Computed values

(-113)-oriented Ca<sub>4</sub>TiN<sub>4</sub> surface [P-1, no. 2] by r2SCAN+rVV10 → ionization energy 3.0 eV
AuBe5-type ZrNi<sub>5</sub> [F-43m, no. 216] by r2SCAN → largest atomic moment 0.70 μB, magnetisation 0.25 T, size of the spin polarisation at Fermi level 61 %, lead of parallel spins over the best other order 63 meV per magnetic atom
AgCr3O8 [C2/m] by r2SCAN+U+rVV10 → calculated least direct gap 1.33 eV
ordered CaZr<sub>0.25</sub>Ti<sub>0.75</sub>GeO<sub>5</sub> [P-1, no. 2] by r2SCAN → formation energy -2.9 eV/atom
Ga<sub>2</sub>AlN<sub>3</sub> [Cmc2<sub>1</sub>, no. 36] by HSE06 → calculated least direct gap 4.04 eV; vs experiment: Ga2AlN3 (alloy, P63mc): band gap 4.09 eV (film, photoluminescence peak)
Bi<sub>10</sub>Te<sub>3</sub> [R-3m, no. 166] by HSE06+D3 → volume 33 Å³/atom
Sc6SbS5 [C2/m] by r2SCAN → calculated band gap 0.0 eV
Cu<sub>3</sub>Nb<sub>2</sub>O<sub>8</sub> [P-1, no. 2] by r2SCAN → formation energy -1.9 eV/atom
MnCo3Si4 [R3] by r2SCAN → largest atomic moment 0.60 μB, magnetisation 0.27 T, size of the spin polarisation at Fermi level 40 %, lead of parallel spins over the best other order 27 meV per magnetic atom
AlV<sub>2</sub>O<sub>6</sub> [P2<sub>1</sub>, no. 4] by r2SCAN+U → shear modulus 95 GPa, Young's modulus 243 GPa
YCo<sub>3</sub>B<sub>2</sub> [P6/mmm, no. 191] by r2SCAN → net magnetic moment 0.0 μB/atom
Sr<sub>3</sub>Ge<sub>2</sub>P<sub>4</sub> [P2<sub>1</sub>/c, no. 14], temperature: 300, mass of: Ge, mass: 31.0 by Boltzmann equation in r2SCAN+rVV10, with Ge's mass set to 31 → share of the lattice thermal conductivity that is tunnelling between modes at 300 K by the Boltzmann equation in r2SCAN, with one element's mass changed 4.92 %, share of the heat-carrying phonons' scattering that is by four-phonon collisions at 300 K by the Boltzmann equation in r2SCAN, with one element's mass changed 4.1 %, free path beyond which half of the heat is carried at 300 K by the Boltzmann equation in r2SCAN, with one element's mass changed 70.6 nm, lattice thermal conductivity along a at 300 K by the Boltzmann equation in r2SCAN, with one element's mass changed 4.49 W/(m K), lattice thermal conductivity along b at 300 K by the Boltzmann equation in r2SCAN, with one element's mass changed 3.97 W/(m K), lattice thermal conductivity along c at 300 K by the Boltzmann equation in r2SCAN, with one element's mass changed 4.93 W/(m K)